| formula | space group | case | functional | calculated energy gap [eV] | experiment |
|---|---|---|---|---|---|
| In2BAlN4 | I-4 | +2% biaxial strain in the (001) plane | PBE+D4 | 1.28 | - |
| InGaSSe | #160 | +3% [11$\bar{2}$0] uniaxial strain | HSE06@PBE | 1.25 | - |
| WMoSe$_2$Te$_2$ | #187 | +2% [11$\bar{2}$0] uniaxial strain | TASK | 0.65 | - |
| In$_2$GaAlN$_4$ | #156 | uniaxial ε_[0001] = +2.4%, ε$_⊥$ = 0 | PBE0@PBE | 1.89 | - |
| MgSnTa$_2$O$_8$ | #38 | - | r²SCAN | 2.62 | - |
| NbWS$_3$Te | #25 | - | PBE+D3(BJ) | 0.00 | - |
| In$_5$Sn | #155 | +2% biaxial strain parallel to (0001) | PBE+SOC | 0.00 | - |
| Cs$_2$O (caesium oxide) | #166 | - | r²SCAN | 0.79 | band gap = 2.0 eV (n-type) |
| K4SbNbO6 | P3 | - | LDA | 2.66 | - |
| AlVO$_4$ (aluminium vanadate) | #65 | - | AM05 | 0.16 | - |
| 3R-molybdenum disulphide | #160 | +0.75% biaxial strain parallel to (0001) | GW (G₀W₀@PBE) | 1.11 | - |
| GeSnS2Se2 | - | sheet, -2.4% uniaxial strain along a shortest lattice vector | GLLB-SC | 0.60 | - |
| CsBaBr$_3$ | #62 | with the lattice vectors of CsPbBr$_3$ | GGA-PBEsol | 4.16 | - |
| B2 nickel monoaluminide | - | at a pressure of 8 GPa | WC | 0.00 | NiAl (CsCl structure, Pm-3m) at ambient pressure: band gap = 0 eV (metallic, no gap) |
| Rb2TeCl6 | Fm-3m | at 1 GPa | HSEsol | 3.04 | Rb2TeCl6 (Fm-3m) at ambient pressure: optical gap = 2.38 eV (300 K, diffuse reflectance) |
| ordered Sc$_{0.75}$Al$_{0.25}$N | #12 | under +2.25% shear between [100] and [010] | r2SCANh | 1.34 | - |